DFT results

crystal  symmetry  case  observed  theory  remark  result
AsNbO4  #4  neutral vacant As site (VAs), periodic cell with 24 atoms  -  PBEsol  -  calculated largest Eg near the Fermi energy 2.056 eV; calculated HOMO-LUMO energy gap ΔEHL 0.256 eV
lithium niobate-type MgTiO3  -  Br atom occupying an O lattice site (BrO), 1/24 substitution  undoped MgTiO3 (R-3): band gap 3.7 eV (298 K)  TPSS  -  calculated largest Eg near the Fermi energy 3.088 eV; calculated HOMO-LUMO energy gap ΔEHL 0.193 eV
MnAt2  C2/m  -  -  BEEF-vdW  -  calculated largest Eg near the Fermi energy 1.341 eV; calculated HOMO-LUMO energy gap ΔEHL 1.341 eV
Bi2STeCl2  #156  O atom occupying a Cl lattice site (OCl) (site 1 of 2), 1/8 substitution  -  HSE06+D3(BJ)  doubtful: a missing or small moment may come from starting with too little spin, or none  calculated largest Eg near the Fermi energy 0.983 eV; net magnetic moment of the simulation cell (spin only) 0.000 Bohr magnetons; maximum local spin moment 0.000 Bohr magnetons
double perovskite Cs2NaFeCl6  Fm-3m  neutral Cs interstitial, 30-atom cell  Cs2NaFeCl6 (Fm-3m): optical gap 2.48 eV (at 90 K, by optical absorption, on a single crystal)  PBEsol  -  calculated largest Eg near the Fermi energy 0.708 eV; calculated HOMO-LUMO energy gap ΔEHL 0.000 eV
RbCu2VS4  #40  -  band gap 1.45 eV (optical measurement)  DD-PBE0  -  calculated largest Eg near the Fermi energy 2.522 eV; calculated HOMO-LUMO energy gap ΔEHL 2.522 eV
GdNbO4  C2/c  Cu substituting for Nb, 12.5% Cu  GdNbO4 (C2/c): optical gap 4.93 eV (from a fit that allows for excitons, at an unstated temperature, by diffuse reflectance, on a powder)  DD-PBE0  -  calculated largest Eg near the Fermi energy 2.382 eV; calculated HOMO-LUMO energy gap ΔEHL 1.608 eV; net magnetic moment of the simulation cell (spin only) 56 Bohr magnetons; maximum local spin moment 6.927 Bohr magnetons
LaBSiO5  #144  neutral native O interstitial (O_i), periodic cell with 24 atoms  -  optPBE-vdW  -  calculated largest Eg near the Fermi energy 3.007 eV; calculated HOMO-LUMO energy gap ΔEHL 3.007 eV
MgIn2Se4  #82  -  -  HISS  -  calculated largest Eg near the Fermi energy 2.776 eV; calculated HOMO-LUMO energy gap ΔEHL 2.776 eV
MgTiIrAl  F-43m  Tl substituting for Al, 25% Tl  -  DD-RSH-CAM  -  calculated largest Eg near the Fermi energy 1.123 eV; calculated HOMO-LUMO energy gap ΔEHL 1.123 eV
YGe2TaO8  I-4m2  -  -  r2SCAN  -  calculated largest Eg near the Fermi energy 4.117 eV; calculated HOMO-LUMO energy gap ΔEHL 4.117 eV
MgBi2O6  #136  Au atom occupying a Bi lattice site (AuBi), 1/8 substitution  undoped MgBi2O6 (trirutile, P42/mnm): band gap 1.66 eV (powder, UV-Vis diffuse reflectance)  r2SCAN+rVV10  -  calculated largest Eg near the Fermi energy 0.380 eV; calculated HOMO-LUMO energy gap ΔEHL 0.380 eV
Sn2Se3  #9  neutral H interstitial (H_i), periodic cell with 30 atoms  -  HSE06  -  calculated largest Eg near the Fermi energy 1.048 eV; calculated HOMO-LUMO energy gap ΔEHL 0.000 eV
Zn4SSe3  #38  -  -  HSE06  -  calculated largest Eg near the Fermi energy 2.425 eV; calculated HOMO-LUMO energy gap ΔEHL 2.425 eV
W2S3Se  P1  P substituting for S (site 2 of 3), 1 in 18  -  GFN1-xTB (tight binding)  doubtful: it relaxed to a cell whose proportions differ from the given one's by over 8%  calculated largest Eg near the Fermi energy 1.377 eV; calculated HOMO-LUMO energy gap ΔEHL 0.000 eV
SiC  #38  -  SiC (phase not stated): band gap 3.23 eV (one of several polytypes)  HSE06  -  calculated largest Eg near the Fermi energy 1.059 eV; calculated HOMO-LUMO energy gap ΔEHL 1.059 eV
CdZn5Se6  C222  Ga substituting for Zn (site 1 of 3), 1 in 10  undoped CdZn5Se6 (alloy, F-43m): band gap 2.43 eV (295 K, free-exciton photoluminescence)  LDA  -  calculated largest Eg near the Fermi energy 0.598 eV; calculated HOMO-LUMO energy gap ΔEHL 0.000 eV
Ag2S  Cmcm  Hg substituting for Ag (6-fold site), 1 in 16  undoped Ag2S (α, monoclinic): band gap 1.0 eV (298 K, approximate)  r2SCAN  -  calculated largest Eg near the Fermi energy 0.302 eV; calculated HOMO-LUMO energy gap ΔEHL 0.000 eV
Ca2PbI6  #162  neutral H interstitial (H_i), periodic cell with 27 atoms  -  r2SCAN+D3(BJ)  -  calculated largest Eg near the Fermi energy 1.555 eV; calculated HOMO-LUMO energy gap ΔEHL 1.533 eV
Ga4TiO8  #2  Br atom occupying an O lattice site (BrO) (next to 3 Ga), 1/16 substitution  -  PBEsol  doubtful: it relaxed to a cell whose proportions differ from the given one's by over 8%  calculated largest Eg near the Fermi energy 2.211 eV; calculated HOMO-LUMO energy gap ΔEHL 0.000 eV
Rb2Pt3Se4  #69  Cl atom occupying a Se lattice site (ClSe), dopant: Cl, 6.25%  -  HSE06  -  calculated largest Eg near the Fermi energy 1.123 eV; calculated HOMO-LUMO energy gap ΔEHL 0.000 eV
scheelite-type ScVO4  I41/a  Nb substituting for Sc, 1 in 8  undoped ScVO4 (I41/amd): optical gap 3.49 eV (77 K, lowest band of the luminescence excitation spectrum)  r2SCAN  doubtful  calculated largest Eg near the Fermi energy 1.937 eV
1T-PtS2  #164  -  band gap 0.95 eV  HLE17  -  calculated largest Eg near the Fermi energy 0.738 eV; calculated HOMO-LUMO energy gap ΔEHL 0.738 eV
Ba3NiO4  #167  Lu atom occupying a Ba lattice site (LuBa), 1/12 substitution  -  HSE06  doubtful  calculated largest Eg near the Fermi energy 2.300 eV
Sc5In3N8  Cmmm  neutral F interstitial, 32-atom cell  -  HSE06  -  calculated largest Eg near the Fermi energy 2.255 eV; calculated HOMO-LUMO energy gap ΔEHL 0.000 eV
ilmenite-type MgSiO3  -  C atom occupying an O lattice site (CO), 1/42 substitution  undoped MgSiO3 (enstatite, Pbca): band gap 8.8 eV (300 K, normal-incidence specular reflectance)  r2SCAN+D4  doubtful: the cell isn't fully relaxed  calculated largest Eg near the Fermi energy 2.814 eV; calculated HOMO-LUMO energy gap ΔEHL 1.986 eV
VAgBeO4  I-4, #82  neutral Be antisite on the Ag site, cell size N_atoms = 35  -  r2SCAN+D3(BJ)-ATM  -  calculated largest Eg near the Fermi energy 2.042 eV; calculated HOMO-LUMO energy gap ΔEHL 0.000 eV
Pb4Sn2Se5Te  #156  -  -  HSEsol  -  calculated largest Eg near the Fermi energy 0.561 eV; calculated HOMO-LUMO energy gap ΔEHL 0.561 eV
orthorhombic MgGeN2  #33  Bi atom occupying a Mg lattice site (BiMg), dopant: Bi, 25%  MgGeN2 (Pna21): band gap 4.28 eV (film, optical transmittance)  r2SCAN+rVV10  -  calculated largest Eg near the Fermi energy 1.292 eV; calculated HOMO-LUMO energy gap ΔEHL 0.000 eV
ZrSn2Se6  #164  neutral native Se interstitial (Se_i), periodic cell with 36 atoms  -  HSE06+D3(BJ)  -  calculated largest Eg near the Fermi energy 0.499 eV; calculated HOMO-LUMO energy gap ΔEHL 0.499 eV
Bi3SbSeTe5  #160  S atom occupying a Se lattice site (SSe), 1/4 substitution  -  DD-r2SCANH  -  calculated largest Eg near the Fermi energy 0.727 eV; calculated HOMO-LUMO energy gap ΔEHL 0.727 eV
Sc2GaAlN4  #6  neutral vacant Sc site (VSc) (site 1 of 2), periodic cell with 32 atoms  -  PBEsol  doubtful: the run may have ended in a false, metastable or unconverged electronic or spin state  calculated largest Eg near the Fermi energy 2.068 eV; calculated HOMO-LUMO energy gap ΔEHL 0.365 eV